Q: What does r2SCAN+rVV10 give for AlSe (R3m, No. 160)?
A: The E_form is -0.82 eV atom⁻¹.

Q: What does r²SCAN give for Ga3Ta (I4/mmm, No. 139)?
A: The modulus of elasticity in shear is 94 GPa and the elastic modulus is 231 GPa.

Q: What does r²SCAN give for Co5Ni3Al18 (Cm)?
A: The principal plasma energy ratio ħω_p,mid/ħω_p,max is 0.76, the flat-surface solar absorptance is 50 %, the T_vis (daylight, 10 nm thick film) is 22 %, the LSPR quality factor −ε′/ε″ (λ = 633 nm) is 0.00, the reflectivity at 633 nm is 49 % and the polarization-dependent reflectance difference (633 nm) is 2 points.

Task: estimate the r²SCAN result for CuMg2InS4 (I-42m).
Answer: high-frequency dielectric constant ε_∞ (r2SCAN) 5.43

Task: estimate the r2SCAN+U result for Mo4GdNa5O16 (I4_1/a, No. 88).
Answer: bulk elastic modulus 55 GPa

Q: What does HSE06 give for Na3BiO(OH)4·2H2O (P-1)?
A: The theoretical electronic band gap is 5.41 eV.

Task: estimate the r2SCAN's bands fitted to HSE06's (with spin-orbit coupling) result for MgZnSeS (P3m1).
Answer: band gap used in the calculation (HSE06 with spin-orbit coupling) 2.96 eV

Q: What does HSE06, with a core hole give for Sn7Ti3O20 (Cmmm, No. 65)?
A: The spread of O 1s binding energies across sites (HSE06) is 0.44 eV.

Q: What does r²SCAN give for Y5N4 (P-3m1, No. 164) (remark: the magnetic order is undecided)?
A: The net magnetic moment μ is 0.07 Bohr magnetons per atom.

Q: What does r2SCAN+rVV10 give for InYSe3 (Pnma, No. 62)?
A: The bulk elastic modulus is 68 GPa.

Task: estimate the PBEsol, with HSE06's band energies result for MgHgTe2 (I-42d) (carriers: holes).
Answer: acoustic scattering fraction of the p-type resistivity ρ_ac/ρ (nearest 5%) 10 % and m*_DOS,h (HSE06 bands) 0.88 m_0

Task: estimate the r2SCAN+rVV10 result for hexagonal In2ZnS4 (P-3m1, No. 164).
Answer: BTE-calculated LTC along the a axis at 300 K using r2SCAN 5.64 W/(m K), component of the lattice thermal conductivity tensor along b at 300 K (DFT-r2SCAN, BTE) 5.64 W/(m K), κ_L along c at 300 K (r2SCAN-BTE) 0.81 W/(m K), phonon MFP at 50% of cumulative κ_L at 300 K from the Boltzmann transport equation with r2SCAN 30.8 nm, mean κ_lat at 300 K with no phonon–isotope scattering (r2SCAN phonon BTE) 4.08 W/(m K) and four-phonon contribution to the total scattering rate of heat-carrying phonons at 300 K (BTE, r2SCAN) 12.1 %

Q: What does r²SCAN give for the (010) facet of RuZr3 (Cmcm, No. 63)?
A: The E_vac − E_F is 3.95 eV.

Task: estimate the r2SCAN+U result for scheelite WSrO4.
Answer: r2SCAN+U phonon thermal conductivity in the a direction at 300 K from Boltzmann transport theory 3.14 W/(m K), κ_lat,b (300 K, BTE, r²SCAN+U) 3.14 W/(m K), κ_ph ∥ c (300 K, BTE, r2SCAN with Hubbard U) 3.00 W/(m K), r2SCAN+U Boltzmann-transport lattice thermal conductivity κ_l along the highest-κ direction at 300 K 3.14 W/(m K), r2SCAN+U BTE phonon MFP at 50% thermal conductivity accumulation at 300 K 18.9 nm and orientation-averaged κ_ph at 300 K with all elements monoisotopic (Boltzmann transport, r2SCAN with a Hubbard U correction) 3.11 W/(m K)
Experimentally, WSrO4 (I41/a) has a thermal conductivity of 3.133 W/(m K) (in the basal plane, 303.15 K, laser flash diffusivity with DSC specific heat) and a thermal conductivity of 2.95 W/(m K) (along c, at 303 K, by the laser flash method, on a single crystal).

Task: estimate the r²SCAN result for FeRh5Ga4 (P4/mmm).
Answer: theoretical electronic band gap 0.00 eV

Q: What does r²SCAN give for the (013) facet of Pd2Mn (Pnma, No. 62)?
A: The γ_surf is 1.57 J/m2.

Task: estimate the r²SCAN result for ScHf2Sb (Cmcm).
Answer: highest Γ-point phonon frequency without LO–TO splitting 208 cm⁻¹, wavenumber of the softest optical phonon 71 cm⁻¹ and Sc vibrational wavenumber (in phase with its own images) 177.9 cm⁻¹

Q: What does Boltzmann equation in r2SCAN give for SrSn2P2 (R-3m) (remark: without scattering by electrons)?
A: The max-to-min anisotropy ratio of the phonon thermal conductivity at 300 K from r²SCAN BTE calculations is 2.07, the lowest directional κ_L at 300 K (r2SCAN+vdW) is 3.71 W/(m K) and the r2SCAN BTE lattice thermal conductivity at 300 K, averaged over x, y and z is 6.34 W/(m K).

Q: What does Boltzmann equation in r2SCAN give for WPb2O5 (C2/m, No. 12)?
A: The mean fractional phonon linewidth ⟨Γ/ω⟩ at T = 300 K from r²SCAN is 20.8 %.

Task: estimate the r2SCAN+rVV10 result for the (30-1) facet of Ba3Ge2N2 (P2_1/m, No. 11).
Answer: E_vac − E_F 2.59 eV

Q: What does r²SCAN give for AlMn3V2 (P-3m1, No. 164)?
A: The maximum local magnetic moment is 3.02 Bohr magnetons, the μ_0M is 0.59 T and the unsigned degree of spin polarisation at E_F is 58 %.

Q: What does r²SCAN give for NbNaS2 (P6_3/mmc, No. 194)?
A: The calculated density is 4.21 g/cm^3, the decomposition energy ΔE_d (compound minus competing phases) is 6 meV atom⁻¹ and the E_coh is 4.77 eV atom⁻¹.

Task: estimate the r2SCAN+rVV10, from the Fermi surface result for AgSnTe2 (P4/mmm).
Answer: average unscreened plasma frequency 4.97 eV

Task: estimate the r2SCAN+rVV10 result for the (001) facet of ThSbTe (P4/nmm, No. 129).
Answer: γ_surf 0.52 J/m2